First-principles data

Task: estimate the PBE+D3(BJ) result for monoclinic ordered PtS0.5Se1.5 in P2/m (uniaxially strained by -4.5% along [010]).
Answer: cell volume per atom 19.1 Å3/atom

Q: What does PET-OMat-S (machine-learned potential) give for MnZn3 in P63/mmc?
A: The formation energy is -0.03 eV per atom.

Q: What does HSE06@PBE give for marcasite-type P2Ru?
A: The calculated energy band gap is 0.96 eV.
Experiment gives it an optical gap of 0.8 eV (298 K).

Task: estimate the GGA-PBE result for tetragonal CsNaTe in P4/nmm.
Answer: formation energy -0.73 eV per atom

Q: What does revPBE give for anatase (O2Ti) (starting from the C2/c structure) (remark: doubtful: it includes the strain energy of another functional's geometry)?
A: The formation energy is -2.89 eV per atom.
In the lab, it shows a formation enthalpy of -939.7 kJ/mol (anatase, 298 K).

Q: What does r2SCAN meta-GGA give for KBa2Co3O6 in Fmm2?
A: The net magnetization is 0.18 Bohr magnetons per atom.

Q: What does PET-OMat-S (machine-learned potential) give for hexagonal BaPbSe6V2 in P-6m2?
A: The cell volume per atom is 24.8 Å3/atom.

Task: estimate the r2SCAN+D3(BJ) result for tetragonal O6Sn5Zn in P4mm.
Answer: harmonic average of the effective mass of holes over crystal directions 1.228 m0

Task: estimate the PBE+D3(BJ) result for α-Br3CsPb.
Answer: bulk modulus B 21 GPa
Experiment gives Br3CsPb (orange 3D perovskite, Pnma) a bulk modulus of 15 GPa (single crystal, high-pressure single-crystal XRD).

Task: estimate the MACE-MPA-0 (machine-learned potential) result for hexagonal N2TaTi in P-6m2.
Answer: bulk modulus B 309 GPa

Q: What does rev-vdW-DF2 give for monoclinic ordered Sn0.5Ge0.5S0.25Se0.75 in Pm?
A: The minimum first-shell distance around Se is 2.576 Å and the longest Se–neighbour distance in the first coordination sphere is 2.802 Å.

Q: What does HSE06@PBE give for Zr3GeO8 in Pmmm (+2% uniaxial strain along [010])?
A: The calculated energy band gap is 3.03 eV.

Task: estimate the GGA-PBEsol result for tetragonal GaLaO3 in I4/mcm.
Answer: mass density 7.318 g/cm³, mean nearest-neighbour distance 2.067 Å, lattice parameter a 5.451 Å, lattice constant c 7.837 Å and minimum pair distance r_min around Ga sites 1.959 Å
In experiments on GaLaO3 (perovskite, Pnma), the density is 7.208 g/cm³ (from unit-cell volume).

Q: What does DFT-LDA give for tetragonal Co3Fe4Pd in P4/mmm (ordered P4/mmm structure with 33% unlike-atom pairs)?
A: The net magnetization is 2.02 Bohr magnetons per atom.

Q: What does GGA-PBEsol give for Cu2InAl3 in Fmm2 (+1.5% shear strain between [001] and [010])?
A: The mean nearest-neighbour distance is 2.565 Å, the minimum first-shell distance around In is 2.681 Å and the longest In–neighbour distance in the first coordination sphere is 3.387 Å.

Q: What does TPSS give for MgZn2S3 in P3m1?
A: The calculated energy band gap is 2.45 eV.

Q: What does DFT-LDA give for cubic SrZrO3 in Pm-3m (remark: doubtful: it includes the strain energy of another functional's geometry)?
A: The formation energy is -3.61 eV per atom.
Experiment gives SrZrO3 (orthorhombic perovskite, Pnma) a formation enthalpy of -1768 kJ/mol, or -3.664 eV/atom (powder, 298.15 K, emf third-law analysis combined with binary oxide data).

Task: estimate the GGA-PBEsol result for cubic F6KNaV in F-43m.
Answer: density of electronic states g(E) within roughly 0.2 eV on either side of the Fermi level 0.818 states/eV per atom, spin polarization near the Fermi level 100 % and maximum local spin moment 0.953 μ_B

Q: What does DFT-LDA give for tetragonal ordered MgS0.8Se0.2 in I4/mmm?
A: The harmonic average of the effective mass of holes over crystal directions is 0.458 m0, the Hill shear modulus is 55.62 GPa, the Hill-averaged Young's modulus is 135.6 GPa, the elastic stiffness constant C11 is 153.9 GPa and the elastic stiffness constant C12 is 45.33 GPa.

Q: What does DFT-LDA give for orthorhombic Ag2AuIn3 in Amm2 (uniaxially strained by -2% along [100])?
A: The cell volume per atom is 19.4 Å3/atom.

Q: What does vdW-DF-C09 give for KLaTi2O6 in Amm2 (+2% biaxial strain in the (001) plane, other dimensions held)?
A: The calculated energy band gap is 1.87 eV.

Task: estimate the GGA-PBE result for tetragonal H2SiTe in P4/mmm.
Answer: formation energy 0.26 eV per atom

Q: What does PET-OMat-S+D3(BJ) (machine-learned potential) give for trigonal ordered InTe0.25Se0.5S0.25 in P3m1?
A: The Hill shear modulus is 14.85 GPa, the Hill-averaged Young's modulus is 37.94 GPa, the elastic stiffness constant C11 is 62.97 GPa, the elastic stiffness constant C12 is 23.66 GPa, the elastic stiffness constant C13 is 14.68 GPa and the elastic stiffness constant C33 is 36.50 GPa.

Task: estimate the GGA-PBEsol result for rhombohedral AlO4ScZn in R3m.
Answer: cell volume per atom 10.7 Å3/atom